[MS-B86bl] (010)-oriented Pd4InSb3 surface (space group Imm2), 16.8 Å film: DOS near EF (about ±0.2 eV) = 0.557 states/eV per atom
[DFT (r2SCAN)] ordered Ga0.5Al0.5P (space group P21/m), P-site Ge (next to 2 Al, 1 Ga and 1 P), 1 in 16: a = 6.681 Å, unit-cell parameter b = 3.869 Å, cell parameter along the c axis = 6.862 Å, average of the 4 shortest interatomic distances from the doping site = 2.414 Å, relative change in mean atomic volume = 0.907 %
[hybrid DFT (HSE06)] Mg2CaAsSb (space group P3m1), neutral Sb vacancy, 45-atom cell, from the pure elements (remark: doubtful: it includes the strain energy of another functional's geometry): formation energy = 3.53 eV
[LAK] Al5GaN5P (space group Cm), neutral Al vacancy (site 2 of 5), 36-atom cell, from the pure elements (remark: doubtful: it includes the strain energy of another functional's geometry): formation energy = 2.31 eV
[r²SCAN+SOC] Al5W (space group P6322): DOS near EF (about ±0.4 eV) = 0.175 states/eV per atom
[DFT (r2SCAN)] InHfSc2C (space group P4/mmm), neutral Hf-on-In antisite defect, 30-atom cell: average nearest-neighbor outward relaxation at the defect site = -0.033 Å, maximum host-atom displacement = 0.082 Å
[hybrid DFT (HSE06)] perovskite CrInO3 (remark: not the ground state): largest atomic spin magnetic moment = 2.600 μ_B [experimental value: ordered moment = 2.5 μB (for Cr, at 1.5 K, by neutron diffraction, on a polycrystal)]
[DFT (r2SCAN)] GaTa2C MAX phase, C-site Ge, 1 in 8: DOS near EF (about ±0.4 eV) = 0.384 states/eV per atom
[optPBE-vdW] NiRuSi (space group P3m1): DOS near EF (about ±0.4 eV) = 0.605 states/eV per atom
[DFT (PBEsol)] GaHgZnV (space group Pmmm): compression modulus = 128 GPa
[optB88-vdW] TcF2Cl2 (space group Cmmm), neutral Tc-on-Cl antisite defect, 30-atom cell: DOS near EF (about ±0.4 eV) = 0.756 states/eV per atom
[LDA+U] CaZnP (space group C2/m), (001) surface, 6.3 Å film (remark: doubtful: it includes the strain energy of another functional's geometry): γ_surf = 0.62 J/m2
[DFT (PBEsol)] GaMnLa3Se7 (space group P63) (remark: not the ground state): largest atomic spin magnetic moment = 4.253 μ_B
[HSE12s] (110)-oriented Ag2Ca3Ba2 surface (space group C2/m), 8.4 Å film: DOS near EF (about ±0.2 eV) = 0.884 states/eV per atom
[hybrid DFT (HSE06)] Zr3SiN (space group Cmcm), (100) surface, 5.1 Å film: work function φ = 3.27 eV
[hybrid DFT (HSE06)] CrNb4ZrC6 (space group P2/m) (remark: not the ground state): DOS near EF (about ±0.4 eV) = 0.239 states/eV per atom, spin polarisation near the Fermi level = 6.65 %, largest atomic spin magnetic moment = 2.536 μ_B
[DFT (r2SCAN)] W2MoGe3Si3 (space group I4mm), (110) surface, 6.9 Å film: DOS near EF (about ±0.2 eV) = 0.653 states/eV per atom
[HSE12s] (110)-oriented Hf4CN3 surface (space group P4/mmm), 11.3 Å film: DOS near EF (about ±0.2 eV) = 0.240 states/eV per atom
[PET-OMat-S (machine-learned potential)] (001)-oriented Al2Zn3Pd2 surface (space group C2/m), 12.6 Å film: γ_surf = 1.39 J/m2
[HSE06+D3] GaAgP2Se5S (space group P1): strong-absorption onset (α = 10 μm⁻¹) = 3.145 eV, spectral reflectance at 589 nm = 24.84 %, index of refraction at 589 nm = 2.986, extinction coefficient k at 589 nm = 0.049, index of refraction at 193 nm = 2.424, extinction coefficient k at 193 nm = 1.860
[DFT-LDA] (0001)-oriented Ni2Se3 surface (space group R-3c), 10.4 Å film: work function φ = 5.22 eV
[hybrid DFT (HSE06)] Al2GaIn3As6 (space group Cm), In-site Sn (site 2 of 3), 1 in 9: calculated largest spacing between adjacent energy levels near the Fermi level = 0.933 eV, calculated energy of the lowest unoccupied state relative to the highest occupied state = 0.000 eV
[HLE17] (110)-oriented CrRb3H6 surface (space group Fm-3m), 12.3 Å film: largest atomic spin magnetic moment = 3.261 μ_B
[WC] (110)-oriented ordered Hf0.5Zr0.5Ag surface (space group P4mm), 7.3 Å film: calculated band gap Eg = 0.00 eV